Simulation summary

* Ga5N2P3 (100) in Imm2, No. 44, 7.1 Å thick film: HSEsol theoretical band gap 2.28 eV
* barite-type strontium sulfate: PBEsol volume 12.7 A^3/atom [experiment: volume 12.79 Å³/atom (diffraction)]
* LiNbOsSn in F-43m, No. 216: LDA (remark: doubtful: the gap is so narrow that the bands may be inverted) conduction-band effective mass 0.37 m_e
* MgGaAlSe2S2 in C2, No. 5: HSE06 volumetric mass density 3.429 g/cm^3, mean NN distance 2.329 angstrom, lattice parameter along the a axis 7.898 angstrom, lattice parameter b 10.42 angstrom, unit-cell parameter c 5.581 angstrom, angle between the a and c axes of the conventional cell 133.7 °